monoclinic As1 Ga4 N1 P2 in Pm, #6 by DFT (LDA) (remark: doubtful: it includes the strain energy of another functional's geometry) -> enthalpy of formation -0.32 eV per atom
MnSiO3 in R-3 by DFT-r2SCAN -> cell volume per atom 9.4 A^3/atom [experimental value: MnSiO3 (P-1): volume = 11.50 Å³/atom (diffraction)]
monoclinic I1 Tl1 in P2_1/m, #11 by optB88-vdW -> cell volume per atom 39.5 A^3/atom [experimental value: I1 Tl1 (Pm-3m): volume = 36.99 Å³/atom (diffraction)]
cubic F6 Ti1 Zn1 in Fm-3m, #225, -1.5% biaxial strain in the (001) plane by MS-PBEl -> cell volume per atom 14.8 A^3/atom
Sr2PbO4-type Cd2SnO4, +3.6% shear strain between [001] and [010] by DFT-HSE06 -> theoretical minimum direct band gap 2.130 eV, elastic strain energy 2.887 meV atom⁻¹, shear stress 2.021 GPa
A15 Cr3Si, -3.6% biaxial strain in the (001) plane by optB88-vdW -> mean density of states in a window of roughly ±0.2 eV centred on E_F 0.659 states/eV per atom, elastic strain energy 55.41 meV atom⁻¹, direction-averaged in-plane stress σ_ip (positive for tension) -22.86 GPa
EuAgSeF in P4/nmm, +1% uniaxial strain along [110] by DFT-HSE06 -> lowest ω_opt(Γ) (< 0 if imaginary) 44.35 cm⁻¹
orthorhombic C5 Ge1 Si4 in Imm2, #44 by DFT (LDA) (remark: doubtful) -> electron effective mass m* 0.30 mₑ
BiPO4 in Cmcm by PBE0 -> theoretical band gap 5.94 eV [experimental value: BiPO4 (P21/c): optical gap = 3.8 eV (from a Tauc plot for an indirect gap, at an unstated temperature, by diffuse reflectance, on a powder)]
Mg2SSe in R-3m by mBEEF -> cell volume per atom 18.8 A^3/atom
trigonal Ba1 Cu2 Te2 in P-3m1, #164 by SevenNet-l3i5 (machine-learned potential) (remark: without LO-TO splitting) -> highest optical phonon frequency at Γ 134 cm⁻¹
tetragonal Cu1 Ga3 P2 Se2 in P-4m2, #115 by DFT (LDA) -> Θ_D (elastic) 347.5 K